Mg3Zn2O5 (R-3m), Bi substituting for Zn, 1 in 14; PBE; calculated largest spacing between adjacent energy levels near the Fermi level 2.177 eV; calculated occupied-unoccupied gap 0.000 eV
Nb2O5 (Pbam); PBEsol; calculated largest spacing between adjacent energy levels near the Fermi level 2.524 eV; calculated occupied-unoccupied gap 2.524 eV [experiment: Nb2O5 (orthorhombic, Pbam): band gap = 3.5 eV]
SnSb2Te4, neutral Sb-on-Sn antisite in a sheet, 28-atom cell; PBE (remark: doubtful: the moment doesn't fit the electron count, so bands are partly filled on this k-mesh); calculated largest spacing between adjacent energy levels near the Fermi level 0.445 eV; calculated occupied-unoccupied gap 0.000 eV
ZrSnSe4 (P-3m1); PBE+D3(BJ); calculated largest spacing between adjacent energy levels near the Fermi level 0.207 eV; calculated occupied-unoccupied gap 0.207 eV
CsCdF3 (R-3m), +3% biaxial strain in the (111) plane, indexed on the ordered cell; HSE06@PBE; calculated largest spacing between adjacent energy levels near the Fermi level 5.162 eV; calculated occupied-unoccupied gap 5.162 eV
Sn4S5Se3 (R3m); PBEsol; calculated largest spacing between adjacent energy levels near the Fermi level 0.502 eV; calculated occupied-unoccupied gap 0.502 eV [experiment: SnS1.25Se0.75 (alloy, P-3m1): optical gap = 1.71 eV (300 K, piezoreflectance)]
MgCoO2 (Pmn21); B3LYP (remark: not the ground state); calculated largest spacing between adjacent energy levels near the Fermi level 3.133 eV; calculated occupied-unoccupied gap 3.133 eV; maximum atom-resolved spin moment 2.486 Bohr magnetons
α-Pb3V2O8 (C2), In_Pb center (8-fold site), 1 in every 6 substituted; HSE06; calculated largest spacing between adjacent energy levels near the Fermi level 2.892 eV; calculated occupied-unoccupied gap 0.000 eV
Ge3Si3N8 (Pm); LDA; calculated largest spacing between adjacent energy levels near the Fermi level 3.262 eV; calculated occupied-unoccupied gap 3.262 eV
ScCu2InO4 (C2/m), -0.75% biaxial strain in the (001) plane, indexed on the ordered cell; HSE06; calculated largest spacing between adjacent energy levels near the Fermi level 2.601 eV; calculated occupied-unoccupied gap 2.601 eV
Na4SeSO8 (F222), N_O center (4-fold site), 1 in every 16 substituted; HSE06@PBE (remark: doubtful); calculated largest spacing between adjacent energy levels near the Fermi level 2.716 eV
In2Ga3AlP6 (P3m1), neutral Ga vacancy (site 3 of 3), 36-atom cell; HSE06+D4 (remark: doubtful: the moment doesn't fit the electron count, so bands are partly filled on this k-mesh); calculated largest spacing between adjacent energy levels near the Fermi level 1.020 eV; calculated occupied-unoccupied gap 0.000 eV; total spin magnetic moment of the cell 2 Bohr magnetons; maximum atom-resolved spin moment 0.290 Bohr magnetons
Sr2NCl (R-3m), S_N center, 1 in every 7 substituted; TPSS; calculated largest spacing between adjacent energy levels near the Fermi level 1.873 eV; calculated occupied-unoccupied gap 0.000 eV
GaBP2 (P-4m2), Si_Ga center, x_Si = 10%; r2SCAN; calculated largest spacing between adjacent energy levels near the Fermi level 0.647 eV; calculated occupied-unoccupied gap 0.000 eV
Pb2SnBr2I4 (P3m1), neutral v_I center (site 2 of 4), 36-atom supercell; HSEsol; calculated largest spacing between adjacent energy levels near the Fermi level 1.546 eV; calculated occupied-unoccupied gap 0.637 eV; total spin magnetic moment of the cell 1 Bohr magnetons; maximum atom-resolved spin moment 0.151 Bohr magnetons
La3YO6 (Cm); PBE; calculated largest spacing between adjacent energy levels near the Fermi level 3.930 eV; calculated occupied-unoccupied gap 3.930 eV
Na3BiO4 (P2/c); PBE0@PBE (remark: doubtful); calculated largest spacing between adjacent energy levels near the Fermi level 3.327 eV [experiment: band gap = 2.61 eV (monoclinic, powder)]
GeSiO4 (I-4), Sb_Si center, 1 in every 5 substituted; HSE06; calculated largest spacing between adjacent energy levels near the Fermi level 3.094 eV; calculated occupied-unoccupied gap 1.325 eV; total spin magnetic moment of the cell 1 Bohr magnetons; maximum atom-resolved spin moment 0.192 Bohr magnetons
willemite-II Si3N4 (I-43d); LDA (VWN); calculated largest spacing between adjacent energy levels near the Fermi level 3.936 eV; calculated occupied-unoccupied gap 3.936 eV [experiment: Si3N4 (c (cubic), Fd-3m): band gap = 4.8 eV]
LuSi2NbO8 (I-4m2); HSEsol; calculated largest spacing between adjacent energy levels near the Fermi level 4.326 eV; calculated occupied-unoccupied gap 4.326 eV
LiAlS2 (P3m1), neutral S_Li center, 36-atom supercell; HSEsol; calculated largest spacing between adjacent energy levels near the Fermi level 1.737 eV; calculated occupied-unoccupied gap 0.000 eV; total spin magnetic moment of the cell 1 Bohr magnetons; maximum atom-resolved spin moment 0.033 Bohr magnetons
SiZrO4 (I-4m2), Ti substituting for Zr, under -3.6% of biaxial strain in the (001) plane (on the ordered crystal's own axes), 1 in 5; WC; calculated largest spacing between adjacent energy levels near the Fermi level 2.536 eV; calculated occupied-unoccupied gap 2.536 eV [experiment: undoped SiZrO4 (I41/amd): band gap = 7.1 eV (estimate from synchrotron-excited luminescence spectra)]
AgGaSeS (P-4); LDA; calculated largest spacing between adjacent energy levels near the Fermi level 0.521 eV; calculated occupied-unoccupied gap 0.521 eV [experiment: AgGaSeS (alloy, I-42d): band gap = 2.33 eV (nanostructure, UV-vis absorption edge extrapolation)]
zinc-blende CdS, neutral S_i center, 32-atom supercell; PBEsol; calculated largest spacing between adjacent energy levels near the Fermi level 0.722 eV; calculated occupied-unoccupied gap 0.722 eV [experiment: undoped CdS (zincblende, F-43m): band gap = 2.4 eV (300 K, direct)]